DFT results

| compound | space group | system | theory | result | lab value |
|---|---|---|---|---|---|
| FeCoPtNi | Pmmm | +2.4% biaxial strain in the (010) plane | PBEsol | lattice constant a 3.670 Å; lattice constant b 3.503 Å; lattice constant c 3.773 Å; density 12.62 g/cm³; mean distance to the nearest neighbour 2.537 Å; shortest distance from Co to its first shell of neighbours 2.537 Å | - |
| LiC | Immm | - | PBEsol | lattice constant a 3.573 Å; lattice constant b 4.808 Å; lattice constant c 5.307 Å; density 1.381 g/cm³; mean distance to the nearest neighbour 1.719 Å; shortest distance from Li to another atom 2.180 Å | a = 3.656, b = 4.834, c = 5.442 Å (single crystal, powder X-ray diffraction, on the paper's own axes), density = 1.31 g/cm³ (orthorhombic, X-ray) |
| orthorhombic EuFeCo4 | Immm | - | PBE+U | lattice constant a 5.113 Å; lattice constant b 7.764 Å; lattice constant c 8.852 Å | - |
| trigonal ordered Hf0.5Zr0.5SeTe | P-3m1 | -1.5% biaxial strain parallel to (0001) | r2SCAN+D3(BJ) | lattice constant a 3.806 Å; lattice constant c 13.06 Å; density 6.922 g/cm³; mean distance to the nearest neighbour 2.774 Å; shortest distance from Te to its first shell of neighbours 2.851 Å; longest distance from Te to its first shell of neighbours 2.851 Å | - |
| orthorhombic ZrNiGe2 | Pmn2_1 | +2% biaxial strain parallel to (010) | PBEsol | lattice constant a 3.983 Å; lattice constant b 5.831 Å; lattice constant c 5.537 Å; density 7.623 g/cm³; mean distance to the nearest neighbour 2.502 Å; shortest distance from Zr to its first shell of neighbours 2.722 Å | - |
| rhombohedral WTi4C5 | R-3m | - | PBE | lattice constant a 3.065 Å; lattice constant c 37.72 Å; density 7.068 g/cm³; mean distance to the nearest neighbour 2.164 Å; shortest distance from W to its first shell of neighbours 2.174 Å; longest distance from W to its first shell of neighbours 2.174 Å | - |
| orthorhombic BaSrPdO3 | Imm2 | under 12 GPa pressure | PBEsol | lattice constant a 3.511 Å; lattice constant b 3.935 Å; lattice constant c 12.69 Å; density 7.187 g/cm³; mean distance to the nearest neighbour 2.152 Å; shortest distance from Ba to its first shell of neighbours 2.511 Å | - |
| GeSi3O8 | C2 | -1.6% biaxial strain in the (100) plane | PBEsol | lattice constant a 7.121 Å; lattice constant b 6.996 Å; lattice constant c 6.898 Å; density 2.753 g/cm³; mean distance to the nearest neighbour 1.634 Å; shortest distance from Ge to its first shell of neighbours 1.741 Å | - |
| Sm | P63/mmc | - | PBE | lattice constant a 3.814 Å; lattice constant c 6.126 Å; density 6.471 g/cm³; mean distance to the nearest neighbour 3.772 Å | a = 3.663, c = 5.845 Å (β, hcp, above 734 C), density = 7.352 g/cm³ (β, close-packed hexagonal, 723 K) |
| tetragonal Sr2GaSbO6 | P4/mbm | - | PBEsol | lattice constant a 5.493 Å; lattice constant c 8.140 Å; density 6.257 g/cm³; mean distance to the nearest neighbour 2.090 Å; shortest distance from Ga to another atom 1.943 Å | Sr2GaSbO6 (tetragonal, I4/m): density = 6.22 g/cm³ |
| HfZr2TiO8 | C222 | - | PBEsol | lattice constant a 5.557 Å; lattice constant b 10.39 Å; lattice constant c 5.563 Å; density 5.552 g/cm³; mean distance to the nearest neighbour 2.005 Å; shortest distance from O to its first shell of neighbours 1.959 Å | - |
| monoclinic Pt4Zn3Ge3 | P2/m | - | PBE | lattice constant a 5.375 Å; lattice constant b 4.241 Å; lattice constant c 7.461 Å; density 11.66 g/cm³; mean distance to the nearest neighbour 2.552 Å; β of the conventional cell 90.16 ° | - |
| monoclinic Rb3VTi7O17 | Cm | - | PBE+U | lattice constant a 16.25 Å; lattice constant b 3.867 Å; lattice constant c 12.16 Å; β of the conventional cell 96.10 ° | - |
| 2H-LiNbS2 | - | under 4 GPa pressure | PBE | lattice constant a 3.331 Å; lattice constant c 12.65 Å; density 4.482 g/cm³; mean distance to the nearest neighbour 2.487 Å; shortest distance from Nb to its first shell of neighbours 2.485 Å; longest distance from Nb to its first shell of neighbours 2.485 Å | LiNbS2 (P63/mmc) at ambient pressure: a = 3.331, c = 12.9 Å |
| TiTaSnSe6 | P3m1 | at 4 GPa | PBE+D3(BJ) | lattice constant a 3.537 Å; lattice constant c 17.26 Å; density 7.295 g/cm³; mean distance to the nearest neighbour 2.595 Å; mean distance from the Se site to its 3 nearest neighbours 2.596 Å | - |
| monoclinic ordered Al0.625In0.375P0.25As0.25Sb0.5 | Cm | - | PBEsol | lattice constant a 13.99 Å; lattice constant b 8.414 Å; lattice constant c 10.13 Å; density 4.530 g/cm³; mean distance to the nearest neighbour 2.518 Å; β of the conventional cell 133.6 ° | - |